Computed values

With PBE0, we obtain for lithium bismuthide (P63/mmc) (-1.6% uniaxial strain along [0001]) a calculated minimum direct band gap of 2.189 eV. With DFT (PBEsol), we obtain for zirconium silicate (F-43m) (remark: doubtful) a calculated minimum direct band gap of 5.023 eV. With HSE06@PBE, we obtain for Al2PAs (P3m1) (-1.5% biaxial strain in the (11-20) plane) a calculated minimum direct band gap of 2.493 eV. Measurements on In0.5Ga0.5N (alloy, wurtzite, P63mc) find a band gap of 1.75 eV (film, 295 K, optical absorption). With PBE+D3(BJ), we obtain for InGaN2 (Cm) (+1% uniaxial strain along [001], other dimensions held) a calculated minimum direct band gap of 0.424 eV.